Computed values

Formula	Symmetry	Case	Method	Remark	Result	measured
rutile MgF2	P42/mnm	Ag substituting for Mg, under -2.4% of biaxial strain in the (001) plane, 1 in 8	PBEsol	-	total spin moment per cell 1 μB; maximum atom-resolved spin moment 0.598 μB	-
pyrite-type PtP2	Pa-3	-	PBEsol	-	average volume per atom 15.4 Å³/atom	volume 15.40 Å³/atom (diffraction)
Cu$_{6}$Zn(100) slab	C2/m	10.3 Å slab	PBEsol+D3(BJ)	doubtful	mean density of states in a window of roughly ±0.2 eV centred on E$_{F}$ 0.252 states/eV per atom	-
La$_{2}$Ti$_{2}$SiO$_{9}$	C2/m	neutral titanium vacancy (VTi) (site 1 of 2), 28-atom supercell, elemental reference states	PBEsol	-	defect formation enthalpy ΔH$_{f}$ 15.03 eV	-
TiTaSi$_{4}$	Amm2	neutral titanium vacancy (VTi), 30 atoms per supercell	PBEsol	-	mean outward relaxation of the nearest neighbours around the defect -0.106 Å; maximum atomic displacement in the host lattice 0.182 Å	-
Hg$_{4}$ZnS$_{5}$(11$\bar{2}$0) slab	R3m	8.3 Å slab	PBE	-	E$_{surf}$ 0.15 J m-2	-
HfTiO4	Pmn21	neutral Hf-on-Ti antisite, 24-atom cell, from the pure elements	MACE-MPA-0 (machine-learned potential)	-	defect formation enthalpy ΔH$_{f}$ -1.08 eV	-
BaNi$_{2}$As$_{2}$(001) slab	C2/m	3.9 Å slab	PBEsol	-	mean density of states in a window of roughly ±0.2 eV centred on E$_{F}$ 0.554 states/eV per atom	-
BaSrAu$_{4}$O$_{8}$	I$\bar{4}$	-	PBE	-	effective mass of electrons 2.48 mₑ	-
AgCrS$_{2}$(11$\bar{2}$0) slab	R3m	5.2 Å slab	PBE	-	maximum atom-resolved spin moment 3.027 μB	-
Pt$_{6}$GaSn	P4/mmm	arsenic atom occupying a tin lattice site (AsSn), 1 out of 4	optB88-vdW	-	mean density of states in a window of roughly ±0.4 eV centred on E$_{F}$ 0.442 states/eV per atom	-
HfVO$_{4}$	Pmc2$_{1}$	-	LAK	doubtful: it includes the strain energy of another functional's geometry	ΔE$_{f}$ -3.18 eV per atom	-